DFT results

CuSn (I4/mmm) by MACE-MPA-0 (machine-learned potential) → volume 19.8 Å³/atom [measured: CuSn (P63/mmc): volume = 19.33 Å³/atom (diffraction)]
trigonal TaMoSi₃C₅ (No. 156) by PBEsol → volume 11.5 Å³/atom
CsK2Ag3C6 (C2/m) by PBEsol → volume 25.7 Å³/atom
C4H20B4Cl2N2O6 (P-1), at 2 GPa by r2SCAN+D4 → volume 8.2 Å³/atom
TiZnCd2 (P4/mmm) by PBEsol → volume 17.5 Å³/atom
1T-palladium diselenide (No. 164) by LAK (remark: doubtful: it relaxed to a cell whose proportions differ from the given one's by over 8%) → volume 23.3 Å³/atom [measured: PdSe2 (Pbca): volume = 21.20 Å³/atom (diffraction)]
trigonal Hf₂SnS₅Te (No. 156), +1.5% biaxial strain in the (0001) plane by r2SCAN+D3(BJ) → volume 24.3 Å³/atom
triclinic barium strontium magnesium telluride (BaSr₂MgTe₄) (No. 2) by HSE06 → volume 36.1 Å³/atom
tetragonal Co₂Pd₅Cu intermetallic (No. 139) by PBEsol → volume 13.3 Å³/atom
tetragonal BaMgCu intermetallic (No. 129), +1% biaxial strain in the (001) plane by PBEsol → volume 28.3 Å³/atom
monoclinic tungsten aluminum oxide (WAlO₄) (No. 12) by HSE06 → volume 9.9 Å³/atom [measured: volume = 9.78 Å³/atom (diffraction)]
cubic copper tin oxide (Cu₆SnO₈) (No. 225), at 1.5 GPa by r2SCAN → volume 12.6 Å³/atom
trigonal In₂Al₄As₃Sb₃ (No. 156) by HSE06 → volume 27.9 Å³/atom
orthorhombic HgGeTe (No. 31) by PBEsol → volume 28.4 Å³/atom
tetragonal Sn₂SeTe (No. 123) by PET-OMat-S (machine-learned potential) → volume 30.4 Å³/atom
H-phase Ti₂AlC by LDA → volume 13.3 Å³/atom
trigonal cadmium mercury zinc sulfide (Cd₃Hg₂Zn₃S₈) (No. 156), -1% uniaxial strain along [0001] by r2SCAN → volume 23.2 Å³/atom
monoclinic francium silver copper sulfide (FrAgCu₂S₂) (No. 15), P-1 order by PBEsol → volume 28.4 Å³/atom
BaScIrO6 (P312) by r2SCAN → volume 15.7 Å³/atom
triclinic Be₂Ge₂PSbAs₂ (No. 1), P1 order with 67% unlike pairs by r2SCAN → volume 20.5 Å³/atom
monoclinic Ga₂SnGeO₇ (No. 8) by HSE06 → volume 12.2 Å³/atom
tetragonal MgMnCoPt intermetallic (No. 111), +1% biaxial strain in the (100) plane by HSE06 → volume 15.3 Å³/atom
orthorhombic Au₇Cu₂In₂ intermetallic (No. 71), +1.5% biaxial strain in the (001) plane by PBEsol → volume 17.6 Å³/atom
AgAl2S4 (P-42m), +0.5% biaxial strain in the (001) plane by HSE06 → volume 22.3 Å³/atom